First-principles data

| Crystal | Symmetry | Case | Functional | Remark | Result | experiment |
|---|---|---|---|---|---|---|
| Be3ZnSe4 | P-43m | - | Boltzmann equation in r2SCAN+rVV10 | - | ratio of coherence conductivity κ_c to total lattice thermal conductivity κ_L at 300 K (BTE with the r2SCAN functional) 0.65 %; lattice thermal conductivity anisotropy ratio κ_max/κ_min at 300 K (BTE, r2SCAN) 1.00; 300 K lattice thermal conductivity (LTC) in the lowest-κ direction from r2SCAN Boltzmann transport calculations 29.44 W/(m·K); mean relative phonon linewidth at 300 K (BTE, r2SCAN) 0.46 %; isotropic average of the lattice thermal conductivity tensor at 300 K (Boltzmann transport, r2SCAN meta-GGA) 29.44 W/(m·K) | - |
| FeMn4Ge3 | P-31m | - | r2SCAN, from the optical spectrum | - | plasma frequency ω_p of the free electrons 2.81 eV | - |
| alpha-Bi2Te3 | - | - | r2SCAN+rVV10 | - | heat of formation -0.27 eV atom⁻¹ | formation enthalpy -77.4 kJ/mol (298 K) |
| Al2NdGe2 | P-3m1 | - | vdW-DF-cx | - | heat of formation -0.48 eV atom⁻¹ | - |
| Mn2VB4 | Immm | - | DFT-PBEsol | - | mean current spin polarization ⟨P⟩ (e-ph scattering only) 19 %; maximum current spin polarization in any direction (electron–phonon scattering only) 45 %; magnitude of the mean phonon-limited current spin polarization 19 %; phonon contribution to the resistivity at T = 300 K along the best-conducting axis 13.88 μΩ cm | - |
| B-Ta2O5 | - | - | r2SCAN+rVV10 | - | heat of formation -3.13 eV atom⁻¹ | Ta2O5 (phase not stated): formation enthalpy -2100 kJ/mol (298 K) |
| ordered Ga0.5Al0.5Sb | R3m | - | r2SCAN+rVV10, Reuss's bound at 300 K | - | r2SCAN Reuss-averaged bulk modulus at 300 K 55.2 GPa | - |
| Al5Ag3Ba | Cmcm | (100)-oriented surface | DFT-r2SCAN | - | E_surf 0.92 J/m² | - |
| HfAmBa2O6 | P4/mmm | - | DFT-r2SCAN | - | maximum local magnetic moment 4.48 Bohr magnetons; magnetic polarization J 0.00 T | - |
| β-InSe | P63/mmc | - | DFT-r2SCAN | - | r2SCAN electronic dielectric constant 7.34 | electronic permittivity 6.7 (β, in the basal plane, 298 K, Lorentz oscillator reflectance fit) |
| ordered ZrSe1.5S1.5 | Pm | gap: own, wavelength: 589, thickness: 500 | r2SCAN+rVV10 with independent particles and r2SCAN+rVV10's gap, at long wavelengths | - | independent-particle refractive index in the long-wavelength limit 3.01; IPA birefringence Δn(0) in the static limit 0.365 | - |
| Ga2Al4O9 | C2/m | - | r2SCAN with independent particles and HSE06's gap, at 589 nm | - | Δn at 589 nm (for hν < direct E_g) 0.016; index of refraction at λ = 589 nm (if hν is below the direct bandgap) 1.75 | - |
| antiperovskite SnCa3O | - | - | Boltzmann equation in r2SCAN | - | ratio of coherence conductivity κ_c to total lattice thermal conductivity κ_L at 300 K (BTE with the r2SCAN functional) 3.68 %; lattice thermal conductivity anisotropy ratio κ_max/κ_min at 300 K (BTE, r2SCAN) 1.00; 300 K lattice thermal conductivity (LTC) in the lowest-κ direction from r2SCAN Boltzmann transport calculations 6.84 W/(m·K); mean relative phonon linewidth at 300 K (BTE, r2SCAN) 1.54 %; r2SCAN direction-averaged lattice thermal conductivity κ_L at 300 K 6.84 W/(m·K) | SnCa3O (Pm-3m): thermal conductivity 1.7 W/(m K) (polycrystal, doped, 290 K, four-contact measurement) |
| 2H-AlCuO2 | P63/mmc | - | r2SCAN0 | without LO-TO splitting | ω_max(Γ) 899 cm^-1 | AlCuO2 (delafossite, R-3m): highest zone-centre phonon 767 cm⁻¹ (powder, Raman spectroscopy) |
| ordered BeTe0.5Se0.5 | I-42d | - | r2SCAN+rVV10 | - | magnetization M 0.00 Bohr magnetons per atom | - |
| CuTbSb2 | P4/nmm | - | Meep, on r2SCAN | - | dense L/S contrast of the mask 92.4 %; reticle-induced offset in best focus between two pitches 10.1 nm | - |